{"compound": "NbW₃S₈", "space_group": "Pmm2, #25", "system": "under 8 GPa pressure", "method": "GFN1-xTB (tight binding)", "atomic volume [A^3/atom]": 15.3}
{"compound": "PtNi3Si4", "space_group": "Pm", "system": "+0.5% biaxial strain in the (001) plane", "method": "PBEsol", "mean density of states in a window of roughly ±0.2 eV centred on E_F [states/eV per atom]": 0.263, "strain energy per atom [meV/atom]": 0.549, "⟨σ_∥⟩ (tension positive) [GPa]": 1.502}
{"compound": "Pb₂MnSb₆O₁₈", "space_group": "R3m, #160", "method": "PBE+U", "net spin moment [Bohr magnetons per atom]": 0.18}
{"compound": "Tl5Cl4I", "space_group": "P4/mmm", "method": "TPSS", "direction-averaged hole mass m_h (harmonic mean) [m0]": 0.784}
{"compound": "Sn3Pb3C4Ge2", "space_group": "P3m1", "system": "at 4.5 GPa", "method": "rev-vdW-DF2", "relative change in volume ΔV/V_0 [%]": -5.698}
{"compound": "tetragonal bismuth oxybromide", "method": "r2SCAN+D4", "effective mass of electrons [m0]": 0.36}
{"compound": "VWSe₂S₂", "space_group": "P3m1, #156", "method": "rev-vdW-DF2", "calculated band gap E_g [eV]": 0.00}
{"compound": "MnFe₃B₄", "space_group": "Pm, #6", "system": "ε_biax = -1% in the (001) plane", "method": "PBEsol", "atomic volume [A^3/atom]": 7.8}
{"compound": "Al₄NPAs₂", "space_group": "Cm, #8", "method": "PBE", "calculated density [g cm⁻³]": 3.322, "average nearest-neighbor distance [Å]": 2.175, "unit-cell parameter a [Å]": 12.48, "cell parameter along the b axis [Å]": 3.780, "unit cell dimension c [Å]": 6.535, "interaxial angle β in the conventional cell [deg]": 100.9}
{"compound": "TiTaSi₂", "space_group": "P6̄m2, #187", "system": "+2.4% uniaxial deformation along [001]", "method": "PBE", "atomic volume [A^3/atom]": 15.6}
{"compound": "V₃Co₄NiSi₄", "space_group": "Pm, #6", "method": "WC", "remark": "doubtful: it includes the strain energy of another functional's geometry", "formation energy from the elements [eV atom⁻¹]": -0.56}
{"compound": "Ge3Si", "space_group": "R3m", "system": "+3.6% shear strain between [0001] and [11-20]", "method": "PBEsol", "remark": "doubtful: the gap is so narrow that the bands may be crossed or inverted", "calculated band gap E_g [eV]": 0.10}
{"compound": "ordered Cd₀.₅Zn₀.₅O", "space_group": "R3m, #160", "method": "PBE", "formation energy from the elements [eV atom⁻¹]": -1.17}
{"compound": "CoAl2", "space_group": "P-3m1", "system": "at 4 GPa", "method": "optB88-vdW", "net spin moment [Bohr magnetons per atom]": 0.10}
{"compound": "WMoO6", "system": "sheet", "method": "r2SCAN", "remark": "doubtful", "E_vac − E_CBM [eV]": 7.97}
{"compound": "NaNbO₃ (sodium niobate)", "space_group": "R3m, #160", "system": "ε_biax = +2.4% in the (112̄0) plane", "experimental value": "unstrained NaNbO3 (Pbcm): band gap 3.78 eV (295 K, spectroscopic ellipsometry)", "method": "HSE06@PBE", "calculated band gap E_g [eV]": 4.28}
{"compound": "CoNi₃Si₈", "space_group": "Imma, #74", "method": "SevenNet-l3i5 (machine-learned potential)", "energy relative to the P4/mmm ordering [meV/atom]": 2.467}
{"compound": "Pt₃Fe", "space_group": "P4/mmm, #123", "system": "+3.6% (001) biaxial strain, out-of-plane dimension fixed", "method": "PBE", "average nearest-neighbor distance [Å]": 2.806, "minimum distance from Pt to its nearest neighbors [Å]": 2.806, "first-shell Pt bond distance (max.) [Å]": 2.870}
{"compound": "ZrSi₃O₈", "space_group": "Fmm2, #42", "system": "-1% uniaxial deformation along [001]", "method": "PBE", "atomic volume [A^3/atom]": 20.8}
{"compound": "GeBi₂Te₄", "system": "two-dimensional crystal, biaxial strain ε_∥ = +1%", "method": "HSE06", "calculated band gap E_g [eV]": 0.66}
{"compound": "FeNiB", "space_group": "Ima2, #46", "system": "ε_biax = +1.2% in the (001) plane", "method": "PBEsol", "first-shell Fe bond distance (max.) [Å]": 2.730, "relative change in the (001) interplanar spacing [%]": -1.102}
{"compound": "ordered Cd₀.₅Zn₀.₅S", "space_group": "P3m1, #156", "method": "PBEsol", "remark": "without LO-TO splitting", "highest optical phonon frequency at Γ [cm-1]": 325}
{"compound": "ordered NiGe₀.₅Si₀.₅", "space_group": "Pmm2, #25", "method": "SCAN", "mean density of states in a window of roughly ±0.2 eV centred on E_F [states/eV per atom]": 0.290, "Fermi-surface average of v_F [10⁵ m/s]": 6.188}
{"compound": "LaPbAlTiO6", "space_group": "F-43m", "system": "+2% uniaxial strain along [001]", "method": "PBEsol", "calculated band gap E_g [eV]": 2.44}